Simulation summary

Compound & Space group & Case & lab value & Method & Volume [Å³/atom] \\
\hline
coronene & No. 14 & at p = 4 GPa & C24H12 (P21/c) at ambient pressure: volume 9.92 Å³/atom (diffraction) & rVV10 & 8 \\
Bi4Cd3Cu4Ge & No. 215 & - & - & PET-OMAD-S (machine-learned potential) & 22 \\
AlB4N3P2 & No. 42 & - & - & rev-vdW-DF2 & 13 \\
nickel ditelluride & No. 63 & - & NiTe2 (P-3m1): volume 22.94 Å³/atom (diffraction) & r2SCAN+rVV10 & 23 \\
AgCd2AlS4 & I-42m & - & - & TPSSh & 24 \\
BaF6PbSr & No. 44 & uniaxial [100] strain of +1% & - & DFT-PBEsol & 18 \\
B2BaNa2O6Sr & No. 8 & - & - & DFT-r2SCAN & 13 \\
C2GaGeMo4 & No. 187 & - & - & r2SCAN-L & 13 \\